Computed values

| Formula | Space group | System | Theory | Remark | Result | experimental value |
|---|---|---|---|---|---|---|
| In2Ga3P5 | C2 | - | HSE06 hybrid DFT | - | theoretical E_gap 1.89 eV | Ga0.6In0.4P (alloy, F-43m): optical gap = 1.85 eV (approximate, 3.5-4 nm film made by ion implantation on GaP(111), optical absorption) |
| LiCo11O17 | R3m | - | PBE+U | - | largest local magnetic moment (spin contribution) 2.650 μB | - |
| Mg3InGaO6 | R3m | - | DFT (PBEsol) | - | lattice parameter a 3.327 Å; c-axis lattice parameter 40.64 Å; mass density 4.520 g/cc; average nearest-neighbour interatomic distance 1.973 Å | - |
| SnSi3O8 | P3m1 | - | HSE06@PBE | - | theoretical E_gap 5.23 eV | - |
| BaSrHf2O6 | P4/mmm | applied [110]–[001] shear of +3% | GLLB-SC | doubtful | hole effective mass m_h* harmonically averaged over directions 1.459 m₀ | - |
| ScInAl2N4 | Pm | +3.6% [010] uniaxial strain | PET-OMat-S (machine-learned potential) | - | E_strain 9.931 meV per atom; uniaxial stress σ (positive in tension) 6.777 GPa | - |
| YScGaN3 | P3m1 | ε_biax = +1.5% in the (0001) plane | WC | - | electron band mass 0.36 m₀ | - |
| WSiC2 | P63mc | - | AM05+SOC | doubtful: it includes the strain energy of another functional's geometry | ΔH_f 0.37 eV atom⁻¹ | - |
| cadmium metasilicate | C2/m | ε_biax = -1.5% in the (100) plane | DFT (PBEsol) | - | theoretical lowest direct band-gap energy E_dir 2.064 eV | unstrained CdSiO3 (P21/c): band gap = 5.1 eV (powder, 10 K, synchrotron UV-VUV luminescence excitation edge) |
| BaGaGeH | P3m1 | - | PET-OMat-S (machine-learned potential) | - | atomic volume 21.8 Å3/atom | - |
| VReS4 | P-6m2 | ε_biax = +3% in the (0001) plane | DFT-LDA | - | theoretical E_gap 0.00 eV | - |
| Au2Cu2BiSb | I4mm | - | DFT (PBEsol) | - | atomic volume 18.9 Å3/atom | - |
| RuPdTiSi6 | P3m1 | - | MACE-MPA-0 (machine-learned potential) | - | min. optical phonon freq. at Γ (imag. as negative) 48.40 cm-1 | - |
| Ge3S2Se4 | - | free-standing 2D crystal | DFT (PBE) | - | average nearest-neighbour interatomic distance 2.502 Å; geometric thickness (center to center of the outermost atoms) 3.081 Å; lattice parameter a 3.573 Å; lattice parameter b 18.50 Å; ⟨d⟩ from the Ge site to its 6 NNs 2.533 Å | - |
| PbAl2ZrO6 | R32 | - | DFT-LDA | - | electron band mass 1.35 m₀ | - |
| MoSi2-type TaNi2 | - | - | r2SCAN meta-GGA | - | atomic volume 12.9 Å3/atom | volume = 13.23 Å³/atom (diffraction) |
| NbVC2 | P4/mmm | - | DFT (PBE) | doubtful: it includes the strain energy of another functional's geometry | ΔH_f -0.46 eV atom⁻¹ | - |
| NiWO4 | P2/c | spins alternating (100) planes | r2SCAN meta-GGA | - | largest local magnetic moment (spin contribution) 1.648 μB; total energy minus that of the run with ferromagnetic starting moments -16.41 meV per Ni atom | NiWO4 (P2/c): ordered moment = 2.25 μB (for Ni, by neutron diffraction, on a single crystal) |
| 4H-germanium | - | ε_biax = +3% in the (0001) plane | r2SCAN meta-GGA | - | E_strain 20.87 meV per atom; average in-plane stress (tensile positive) 4.425 GPa | - |
| rocksalt cesium iodide | - | ε_biax = +3% in the (001) plane | LAK | - | theoretical E_gap 4.03 eV | unstrained CsI (B2 (CsCl-type), Pm-3m): band gap = 6.3 eV |
| Cd2InGaO5 | P6_3/mmc | - | HSE06@PBE | - | theoretical lowest direct band-gap energy E_dir 1.617 eV | - |
| Ti3SnSe8 | - | free-standing 2D crystal, strained -1% along both in-plane axes | CHGNet 0.3.0 (machine-learned potential) | - | E_strain 0.507 meV per atom; average in-plane stress σ_2D (+ tensile, − compressive) -0.168 N/m | - |
| GaAl3O6 | R32 | R32-type order, 50% pairs of dissimilar atoms | DFT-LDA | doubtful: it includes the strain energy of another functional's geometry | ΔH_f -3.07 eV atom⁻¹ | - |
| LuGa2AlO6 | R3 | - | DFT (PBE) | - | atomic volume 10.5 Å3/atom | - |
| LaFeAl2O6 | P4/mmm | - | DFT (PBE) | - | ΔH_f -2.38 eV atom⁻¹ | - |
| Sn2Ge3Se3Te2 | R3m | +2.4% [010] uniaxial strain | DFT (PBE) | - | atomic volume 27.9 Å3/atom | - |
| In2SeS | - | free-standing 2D crystal | DFT-LDA | doubtful | E_vac − E_CBM 4.72 eV | - |
| Mo2TiN3 | P2/m | - | DFT (PBE) | - | ⟨d⟩ from the Mo site to its 6 NNs 2.170 Å | - |
| Mg2Cd2ZnHgTe6 | P1 | C2-type order, 50% pairs of dissimilar atoms | PET-OMAD-S (machine-learned potential) | - | atomic volume 32.9 Å3/atom | - |
| Zn2SeTe | R3m | - | DFT (PBE) | - | min. optical phonon freq. at Γ (imag. as negative) 47.02 cm-1 | - |
| Fe6Co6PtNi | P4mm | -1.5% uniaxial strain along [100] | MACE-MPA-0 (machine-learned potential) | - | atomic volume 11.9 Å3/atom | - |
| KFe2Se3 | Cmcm | - | DFT (PBE) | - | spin polarisation near the Fermi level 26.30 %; largest local magnetic moment (spin contribution) 2.590 μB | ordered moment = 2.1 μB (for Fe, 5 K, neutron powder diffraction) |